DFT results

1. Co$_2$VZn (P4/mmm, No. 123): r2SCAN-L E$_f$ -0.11 eV per atom
2. AgAlNi$_2$O$_4$ (I-42m, No. 121), +2.4% (110) biaxial strain: DFT (r2SCAN) net magnetic moment μ 0.50 Bohr magnetons per atom
3. lutetium(III) fluoride (P-3m1, No. 164): DFT (PBEsol) orientationally averaged electronic relative permittivity ε$_r$,∞ 2.479, directionally averaged long-wavelength refractive index 1.575, n$_e$ − n$_o$ -0.002 [measured: LuF3 (Pnma): electronic permittivity = 2.453 (along c, 295 K, polarized infrared reflectance), refractive index = 1.525 (at 589 nm)]
4. Co2Ge2STe3 (R3m): SevenNet-0 (machine-learned potential) (remark: without LO-TO splitting) highest optical phonon frequency at Γ 293 cm^-1
5. Be$_2$LiNaSb$_2$ (P-3m1, No. 164), uniaxially strained by +3.6% along [11-20]: PET-OMAD-S (machine-learned potential) lowest zone-centre optic mode frequency (negative when imaginary) 54.45 cm^-1
6. scandium(III) iodide (R-3, No. 148): HSE06+D3 lowest zone-centre optic mode frequency (negative when imaginary) 40.29 cm^-1
7. AgCu₂AsTe₄ (I4̄2m), +0.8% biaxial strain in the (001) plane: hybrid DFT (HSE06) strain energy 0.604 meV atom⁻¹, average in-plane stress (σ$_{xx}$ + σ$_{yy}$)/2 (tensile > 0) 0.428 GPa
8. CaO$_6$TeTi (P312, No. 149): DFT-LDA orientationally averaged electronic relative permittivity ε$_r$,∞ 4.245, directionally averaged long-wavelength refractive index 2.060, n$_e$ − n$_o$ -0.362
9. AsScSe (I4/mmm, No. 139): DFT (r2SCAN) (remark: without LO-TO splitting) highest optical phonon frequency at Γ 217 cm^-1
10. Au$_2$Cs$_3$I (Immm, No. 71), uniaxial strain ∥ [001]: -3%, transverse dimensions constant: hybrid DFT (HSE06) lowest zone-centre optic mode frequency (negative when imaginary) 25.57 cm^-1
11. In6NP4As (R3), +2% biaxial strain in the (0001) plane: SevenNet-l3i5+D3(BJ) (machine-learned potential) (remark: without LO-TO splitting) highest optical phonon frequency at Γ 384 cm^-1
12. Nb$_3$Ta$_2$W (Cmmm, No. 65): DFT (r2SCAN) average distance from Ta to its 8 nearest neighbors 2.842 Å
13. ordered Si$_{0.5}$Ge$_{0.5}$ (Imm2, No. 44), -0.8% (001) biaxial strain: PET-OMat-S (machine-learned potential) lowest zone-centre optic mode frequency (negative when imaginary) 96.40 cm^-1
14. BeNNa (P6$_3$/mmc, No. 194): r2SCAN+D3(BJ) effective mass of electrons 0.31 mₑ
15. CuSnTi (P6$_3$mc, No. 186): hybrid DFT (HSE06) theoretical energy band gap 0.00 eV
16. Ge$_2$Nb$_2$TiY (P4mm, No. 99): optB86b-vdW V/N 18.9 Å³ per atom
17. Ga$_2$Pd$_2$YZn (P-3m1, No. 164): DFT (PBEsol) (remark: without LO-TO splitting) highest optical phonon frequency at Γ 216 cm^-1
18. Cu$_3$O$_4$Sr (Cmmm, No. 65), uniaxially strained by -1.5% along [010]: PBEsol+SOC electronic density of states near the Fermi level (within about 0.2 eV) 0.328 states/eV per atom, maximum local spin moment 0.182 Bohr magnetons, magnitude of the largest atomic orbital magnetic moment 0.009 Bohr magnetons
19. AlB$_2$Ga$_2$P$_5$ (R3m, No. 160): DFT (PBEsol) effective mass of electrons 0.42 mₑ
20. AgYZn (P-6m2, No. 187): rSCAN electronic density of states near the Fermi level (within about 0.4 eV) 0.689 states/eV per atom
21. ω-Zr (P6/mmm): DFT (r2SCAN) V/N 23.1 Å³ per atom [measured: Zr (Im-3m): volume = 23.72 Å³/atom (diffraction)]
22. HgK$_2$S$_4$Si (I-42m, No. 121): DFT (PBEsol) effective mass of electrons 0.26 mₑ
23. Ba2SrCa (P4mm): DFT (PBEsol) electronic density of states near the Fermi level (within about 0.2 eV) 1.296 states/eV per atom, mean Fermi speed 2.054 10⁵ m/s, G$_{Hill}$ 6.06 GPa, modulus of elasticity (Hill average) 15.44 GPa, elastic tensor component C$_{11}$ 13.36 GPa, elastic tensor component C$_{12}$ 10.59 GPa
24. AuV (P4/nmm, No. 129): BEEF-vdW (remark: doubtful: the cells may be in different spin or electronic states, so their differences needn't come from the stated change; without LO-TO splitting) highest optical phonon frequency at Γ 249 cm^-1